Computed values

formula	space group	case	theory	remark	calculated bandgap [eV]	measured
monoclinic Sb₃AlNAs₃	Cm, no. 8	biaxially strained by +1.5% in the (001) plane	r²SCAN	doubtful: it relaxed to a cell whose proportions differ from the given one's by over 8%	0.4	-
stannite Cu2ZnSiTe4	I-42m	+1.2% biaxial strain in the (100) plane	GGA-PBEsol	doubtful: the gap is so narrow that the bands may be crossed or inverted	0.1	unstrained Cu2ZnSiTe4 (tetragonal, I-42m): band gap = 1.47 eV
monoclinic MoCu₂	C2/c, no. 15	-	AM05	-	0.0	-
tetragonal Ta₃Cr₅	P4/mmm, no. 123	-	HISS+SOC	-	0.0	-
CoPdSi	P4/nmm	-	HSE	-	0.0	-
tetragonal TlInSeI₆	I4̄, no. 82	-	r²SCAN	-	1.3	-
B-Ta₂O₅	C2/c, no. 15	under 6 GPa pressure	HISS	-	5.7	Ta2O5 (Amm2) at ambient pressure: band gap = 4.0 eV (powder, diffuse reflectance)
Fr4Au4Se3S	Imm2	-	optB86b-vdW	-	1.5	-
monoclinic Ba₄Pb₂BiAsSb₂	Pm, no. 6	in the Ba₄Hg₂BiAsSb₂ lattice	r²SCAN+rVV10+SOC	-	0.0	-
V2AgPd5	I4/mmm	-	r²SCAN	not the ground state	0.0	-
YSH	P63/mmc	-	DFT-LDA	-	1.7	-
monoclinic Rb₂CN₂	C2/m, no. 12	-	HSE	-	4.2	-
rhombohedral PbSc₂RuO₆	R3, no. 146	biaxially strained by +2% in the (0001) plane	GGA-PBEsol	-	0.0	-
monoclinic Al₆P₃SbAs₂	Cm, no. 8	-	HSE	-	1.8	-
tetragonal Pd₂AgSn	P4/mmm, no. 123	in the Au₂AgSn lattice	r²SCAN+rVV10	-	0.0	-
rhombohedral KLiF₂	R3̄m, no. 166	-	SCAN+rVV10	-	5.7	-
orthorhombic SrO₃	Aea2, no. 41	-	DD-PBE0	-	6.5	-
In3GaAs2P2	Pmm2	-	HSE	-	1.0	-
orthorhombic Ta₃MoSnP₃	Amm2, no. 38	-	r²SCAN-L	-	0.0	-
triclinic Zn₃CdAl₂P₂N₈	P1, no. 1	-	GGA-PBEsol	-	2.2	-
beta-AgAlO₂	-	+1.2% shear, axes [001] and [010]	HSE	-	2.4	unstrained AgAlO2 (orthorhombic β, Pna21): band gap = 2.95 eV
trigonal WSn₃S₆Te₂	P3m1, no. 156	-	r²SCAN	-	0.0	-
Ba3OS2	P-3m1	+2.4% uniaxial strain along [1-100]	HSE	-	3.0	-
tetragonal BaNbCuAs₂	I4̄m2, no. 119	-	HSE	-	0.0	-
monoclinic AlGa₂AsO₇	Cm, no. 8	in the AlGa₂PO₇ lattice	r²SCAN	-	4.2	-
tetragonal Pb₂TiNbO₆	P4/mmm, no. 123	biaxially strained by +1% in the (001) plane	PBEsol+DMFT	-	0.0	-
Mg2Zn2STe3	Pmm2	+1% uniaxial strain along [100]	DFT-LDA	-	1.0	-
purple gold (AuAl₂)	-	biaxially strained by -1.2% in the (001) plane	r²SCAN+SOC	-	0.0	unstrained AuAl2 (Fm-3m): band gap = 0 eV (a metal, no gap)
tetragonal Hf₅Ni	P4/mmm, no. 123	-	HSE	-	0.0	-
tetragonal BaCuZn₃	I4mm, no. 107	-	r²SCAN	-	0.0	-
In3BN2P2	P-4m2	-	DFT-LDA	-	0.0	-
Mn2GaB6	R-3m	on the lattice of Al2GaB6	HSE	-	0.0	-